lithium titanium nitride (Li<sub>2</sub>TiN<sub>2</sub>) (space group #164), lattice parameters set to Li<sub>2</sub>HfN<sub>2</sub> values / r2SCAN0 / calculated band gap 3.01 eV
LaBS<sub>3</sub> (space group #12) / evGW0@r2SCAN / calculated band gap 3.73 eV [experimental value: LaBS3 (Pna21): band gap = 3.18 eV]
ordered Mg<sub>0.5</sub>Zn<sub>0.5</sub>I (space group #194), lattice parameters set to MgHgI<sub>2</sub> values / HSE06 hybrid DFT / calculated band gap 2.53 eV
MnIr (space group Pmma) / optPBE-vdW / calculated band gap 0.00 eV